Simulation summary

## InGa2 (I4/mmm), +3% uniaxial strain along [100], other dimensions held
r2SCAN results
mean NN distance: 2.968 Å
shortest bond length from In to its first coordination sphere: 3.141 Å
maximum distance from In to its first-shell neighbors: 3.235 Å

## Cd₃HgS₂Se₂ (No. 160)
HSE06 results
theoretical Eg: 1.17 eV

## FeCo3Pd3 (R3m)
PBEsol results
density of states N(E) averaged over approximately EF ± 0.2 eV: 1.156 states/eV per atom
spin polarization near the Fermi level: -73.89 %
largest local spin magnetic moment μ_spin: 2.691 μ_B

## In₂ZrI₆ (No. 148)
LDA results
effective mass of electrons: 1.38 mₑ

## C₇H₆BrN₃O₄S₂ (No. 1)
rVV10 results
remark: doubtful: the cell isn't fully relaxed
compression modulus: 21 GPa

## C10H6In2F4N4 (C2/m)
HISS results
effective mass of electrons: 1.26 mₑ

## SrCu₄P₃ (No. 123)
MS-PBEl results
formation enthalpy: -0.34 eV atom⁻¹

## LuHfZr2N4 (P2/m)
HSE06 results
formation enthalpy: -1.84 eV atom⁻¹

## vacancy-ordered double perovskite rubidium hexachlorostannate (No. 225)
BLYP results
remark: doubtful
directionally averaged hole effective mass (harmonic mean): 2.068 mₑ

## SnPbSi₄CGe₅ (No. 146)
PET-MAD-S 1.6 (machine-learned potential) results
mean atomic volume: 21.4 Å³ per atom

## CsAgCdSe₂ (No. 119)
HSE06 results
mean atomic volume: 29.7 Å³ per atom

## K₂BaTa₂O₇ (No. 139)
HLE17 results
directionally averaged hole effective mass (harmonic mean): 2.112 mₑ

## MgSiO3 post-perovskite (Cmcm), -3% biaxial strain in the (001) plane
r2SCAN results
median of the energy distribution of optical transitions: 15.06 eV
ΔE vs. the undeformed cell: 27.62 meV per atom
mean in-plane stress (negative in compression): -18.69 GPa

## CrFeH (Pmma), -0.75% biaxial strain in the (100) plane
optB88-vdW results
density of states N(E) averaged over approximately EF ± 0.2 eV: 0.807 states/eV per atom
ΔE vs. the undeformed cell: 1.612 meV per atom
mean in-plane stress (negative in compression): -4.304 GPa

## Li₂PtAl (No. 216)
GW (G0W0 from PBEsol) results
density of states N(E) averaged over approximately EF ± 0.2 eV: 0.330 states/eV per atom
average vF: 8.841 10⁵ m/s

## HfPd₆Sn (No. 123), in the unit cell of HfRh₆Sn
PBEsol results
mean NN distance: 2.745 Å
mean bond length between the Pd site and its 12 nearest neighbours: 2.759 Å

## C₁₀H₁₄O₄Pt (No. 2), (001) in-plane biaxial strain of -2.4%, no out-of-plane cell relaxation
rVV10 results
remark: doubtful
directionally averaged hole effective mass (harmonic mean): 2.091 mₑ

## Cd₃SeTe₂ (No. 139)
r2SCAN results
density of states N(E) averaged over approximately EF ± 0.2 eV: 0.306 states/eV per atom

## MnIrO4 (P2/m)
MS-B86bl results
remark: doubtful
net magnetization: 0.35 μ_B/atom

## Ag₇In (No. 47)
LDA results
density of states N(E) averaged over approximately EF ± 0.2 eV: 0.267 states/eV per atom

## BaMn₂F₆ (No. 162), in the unit cell of SrMn₂F₆
PBEsol+DMFT results
theoretical Eg: 6.42 eV

## Ge₄SeTe₃ (No. 6), +1.6% [100] uniaxial strain, lateral dimensions fixed
HSE12s results
theoretical Eg: 0.47 eV

## Nb₆W (No. 148)
PET-OMAD-S (machine-learned potential) results
compression modulus: 162 GPa

## NbAs₂ (niobium diarsenide) (No. 12), -1% (100) biaxial strain
LC-ωPBE results
remark: doubtful
theoretical Eg: 2.66 eV
experiment: unstrained NbAs2 (C2/m): band gap = 0 eV (a metal, no gap)